{"compound": "Sr2Ca3Pt2", "space_group": "#12", "method": "r²SCAN", "bulk modulus [GPa]": 30}
{"compound": "Li4SnRuO6", "space_group": "#5", "method": "r²SCAN", "conduction-band density-of-states effective mass [m_e]": 8.3, "effective density of states in the conduction band at 300 K [cm⁻³]": 6e+20, "spacing of the two lowest conduction bands in the spin channel of the CBM [eV]": 0.13, "E_CBM(opposite spin) − E_CBM [eV]": 1.98, "mh* [m_e]": 6.4, "valence-band density-of-states effective mass [m_e]": 6.8}
{"compound": "AgAuCr2Se4", "space_group": "#187", "method": "r²SCAN", "valence-band hole effective mass within the ab plane [m_e]": 0.70, "c-axis hole effective mass [m_e]": 0.83}
{"compound": "YPt4Zn2Al", "space_group": "#166", "method": "r²SCAN", "real part of the relative permittivity at 633 nm": -9.8, "dielectric loss factor ε″ at 633 nm wavelength": 16}
{"compound": "FrEuCl3", "space_group": "#127", "method": "r2SCAN+rVV10", "magnetic moment [μB/atom]": 1.4}
{"compound": "Mg2AgZn3", "space_group": "R-3m", "method": "r²SCAN", "formation energy from the elements [eV/atom]": -0.2}
{"compound": "YPdIn", "space_group": "P-62m", "method": "r²SCAN", "unscreened plasma frequency [eV]": 3.67, "root-mean-square Fermi velocity [×10⁵ m/s]": 3.66, "electrical resistivity times electron MFP [×10⁻¹⁶ Ω m²]": 16.5, "lowest plasma frequency ωp [eV]": 2.81, "maximum plasma frequency [eV]": 4.96, "ρλ product along the best axis [×10⁻¹⁶ Ω m²]": 9.63}
{"compound": "Y8PtGa2", "space_group": "#12", "method": "r²SCAN", "atomic volume [Å³/atom]": 27}
{"compound": "BaY2NiO5", "space_group": "#71", "method": "r2SCAN+U", "K/G": 1.89, "speed of sound (longitudinal) [km s⁻¹]": 6.34, "sound velocity vT (shear mode) [km s⁻¹]": 3.53, "average elastic wave velocity vm [km s⁻¹]": 3.93, "Debye temperature [K]": 490, "minimum lattice thermal conductivity [W/m·K]": 1.3, "measured": "Debye temperature = 390 K (calorimetric, low-temperature specific heat)"}
{"compound": "Sr2AgBi", "space_group": "P4/mmm", "method": "r2SCAN+rVV10", "CIELAB lightness L*": 72, "a*": -1, "b* value": 1, "chroma (C*ab)": 1}
{"compound": "C24H26N4O4", "space_group": "#2", "method": "r2SCAN+rVV10", "conduction-band density-of-states effective mass [m_e]": 12, "effective density of states in the conduction band at 300 K [cm⁻³]": 1e+21, "energy difference between the first and second conduction bands [eV]": 0.66, "mh* [m_e]": 15, "valence-band density-of-states effective mass [m_e]": 13, "effective density of states in the valence band at 300 K [cm⁻³]": 1.1e+21}
{"compound": "Co5MnSe8", "space_group": "#216", "method": "r²SCAN", "dNN(Co–Se) [angstrom]": 2.38, "dNN(Mn–Se) [angstrom]": 2.44}
{"compound": "ordered SnSe0.5S1.5", "space_group": "#2", "method": "r2SCAN+rVV10", "C24 [GPa]": 1.9, "C25 [GPa]": 0.5, "C26 [GPa]": 26.1, "C34 [GPa]": 5.5, "C35 [GPa]": -18.1, "C36 [GPa]": 4.9}
{"compound": "Ba6Au3F", "space_group": "#36", "method": "r²SCAN", "principal component of the electric field gradient at the fluorine site [×10²¹ V/m²]": 0.45, "η of the EFG at F": 0.47}
{"compound": "LiMg2Tl", "space_group": "#225", "method": "r²SCAN", "real part of the relative permittivity at 633 nm": 2.7, "dielectric loss factor ε″ at 633 nm wavelength": 60}
{"compound": "Bi4Au3O12", "space_group": "#204", "method": "r²SCAN", "C11 [GPa]": 232, "C12 [GPa]": 92.9, "C44 [GPa]": 46.1}